Simulation summary

r²SCAN+rVV10 predicts that the (010) facet of PbSnTe₂ [C2/m, no. 12] (9.2 Å film) has an electron affinity of 3.88 eV. optB86b-vdW predicts that a substitutional As impurity at the Ge site in Y₄Ge₃ [I-43d, no. 220] (8.33% As) has a density of states within about 0.4 eV of the Fermi level of 0.554 states/eV per atom. MACE-MPA-0+D3(BJ) (machine-learned potential) predicts that Si substituting for Hf in HfZrO4 [P-4m2] (1 in 4) has a substitution energy of 2.90 eV. DFT-PBEsol predicts that HfTa2Si6 [C222] has a density of states within about 0.2 eV of the Fermi level of 0.210 states/eV per atom. DFT-PBEsol gives a freestanding sheet of HfPtSe₃Te (remark: doubtful) a density of states within about 0.4 eV of the Fermi level of 0.184 states/eV per atom. PBE+D3(BJ) gives a substitutional N impurity at the S site (site 1 of 4) in TaNb₃S₄Se₄ [P3m1, no. 156] (25% N) a density of states within about 0.4 eV of the Fermi level of 0.559 states/eV per atom. DFT (LDA) predicts that a neutral Ga-on-In antisite defect in InGaPAs [R3m, no. 160] (28-atom cell, from the pure elements) (remark: doubtful: it includes the strain energy of another functional's geometry) has a formation energy of 0.02 eV. SCAN gives a freestanding sheet of MnBiSbTe₄ [R3m, no. 160] (1 layer) (remark: doubtful: it includes the strain energy of another functional's geometry) a formation energy of -0.20 eV per atom. DFT-PBE predicts that the (001) facet of Ga₂Ge₂O₇ [C2/c, no. 15] (13.9 Å film) has an electron affinity of 4.67 eV. SevenNet-0 (machine-learned potential) gives TaNbO₅ [Pmc2₁, no. 26] a volume of 18.7 Å³ per atom. PW91 gives the (110) surface of AlScGaN3 [I4mm] (6.5 Å film) an electron affinity of 2.76 eV. DFT-PBEsol predicts that the (110) surface of CdSnS2 [P4/mmm] (5.6 Å film) has a density of states within about 0.2 eV of the Fermi level of 0.167 states/eV per atom. DFT-PBEsol gives the (11-20) facet of FeCo₃ [P-6m2, no. 187] (6.1 Å film) a mean distance to the nearest neighbour of 2.372 Å, a distance between the film's outermost nuclei of 4.938 Å and a shortest distance between two atoms of 2.355 Å. DFT-PBE gives the (110) facet of rock-salt scandium monosulfide (14.6 Å film) a density of states within about 0.2 eV of the Fermi level of 0.581 states/eV per atom. DFT-PBEsol gives a neutral Ti-on-Al antisite defect in Ti₂CuAl [P4/mmm, no. 123] (32-atom cell) a density of states within about 0.4 eV of the Fermi level of 1.116 states/eV per atom, a net spin moment of the cell of 0.004 μB and a largest spin moment on one atom of 0.001 μB. DFT-PBE gives M'-yttrium tantalate [P2/c, no. 13] a volume of 12.5 Å³ per atom. When it is measured, the volume is 12.21 Å³/atom (diffraction). PET-OMat-S+D3(BJ) (machine-learned potential) predicts that Cd substituting for In (next to 1 In and 3 Se) in In2TeSe [P63mc] (1 in 16) has a substitution energy of 0.37 eV. DFT-PBE predicts that Hf₄AgIn [C2/m, no. 12] has a calculated band gap of 0.00 eV. r²SCAN+D4 predicts that Cd2ZnSSe2 [I-4m2] has a calculated widest gap near the Fermi level of 1.325 eV and a calculated gap between filled and empty levels of 1.325 eV. DFT-PBEsol predicts that a substitutional N impurity at the O site (next to 1 Si and 1 Ti) in titanium orthosilicate [P321, no. 150] (12.5% N) has a net spin moment of the cell of 1 μB. DFT-r2SCAN gives SnPbGe2Se4 [Pm] (remark: doubtful: it includes the strain energy of another functional's geometry) a formation energy of -0.35 eV per atom. PW91 gives PdPt₃Hg₂Te₆ [P-3m1, no. 164] a volume of 25.7 Å³ per atom. DFT (LDA) predicts that the (110) facet of cadmium selenide [Fm-3m, no. 225] (4.0 Å film) has an electron affinity of 4.62 eV. Experimentally, CdSe (P63mc) has an electron affinity of 4.87 eV (photoemission ionisation energy minus band gap). AM05 gives In₅GaSb₅As [Cm, no. 8] an energy of mixing from In5GaAs6 and In5GaSb6 in the Cm structure of 19.51 meV/atom.